DFT results

Compound & Symmetry & Functional & Bulk modulus [GPa] & measured \\
\hline
CdP2H & P2/c & r²SCAN & 32 & - \\
ordered Mg0.5Zn0.5P2 & P21/c & r²SCAN & 65 & - \\
PtNi2B3 & Cmcm & r²SCAN & 271 & - \\
Pt5ZrSi & P4/mmm & r²SCAN & 236 & - \\
SiS2 & P42/nmc & PBEsol & 25 & - \\
thiospinel Ti2CuS4 & - & r²SCAN & 99 & - \\
monocalcium phosphate & P-1 & r²SCAN & 50 & - \\
AlPt5Si & P4/mmm & r²SCAN & 237 & - \\
Au4Pt12Pd4Nb7 & Cm & r²SCAN & 228 & - \\
ordered Ba0.25Sr0.75O & Pm-3m & r²SCAN & 88 & - \\
Al4SiC4 & P63mc & r²SCAN & 163 & bulk modulus = 182 GPa (powder, 295 K, energy-dispersive synchrotron X-ray diffraction to 6 GPa) \\
stillwellite-type LaSiBO5 & P31 & r²SCAN & 149 & - \\